Simulation summary

- ordered Ga0.5Al0.5As (Cm, no. 8): DFT (PBEsol) calculated electronic band gap 1.10 eV
- Nb4Ta2AsP5 (Cm, no. 8), +0.5% axial strain in the [001] direction: DFT (PBE) calculated electronic band gap 0.00 eV
- AlBNSb (R3m): hybrid DFT (HSE06) calculated electronic band gap 0.00 eV
- SbVAs2F2 (P-6m2, no. 187), biaxially strained by -3% in the (0001) plane: PBE+D3(BJ) calculated electronic band gap 0.00 eV
- ordered RuSn0.25Si0.75 (R3, no. 146): rSCAN (remark: doubtful: the gap is so narrow that the bands may be crossed or inverted) calculated electronic band gap 0.09 eV
- chromium tantalate (I41md, no. 109), FM ordering: PBE0 calculated electronic band gap 4.51 eV [experimental value: CrTaO4 (alloy, P42/mnm): band gap 2.82 eV (UV-vis diffuse reflectance)]
- CuNi (P-6m2, no. 187), biaxially strained by -2% in the (0001) plane: DFT (PBEsol) (remark: doubtful) calculated electronic band gap 0.00 eV
- TiWO4 (Cmmm): hybrid DFT (HSE06) calculated electronic band gap 0.00 eV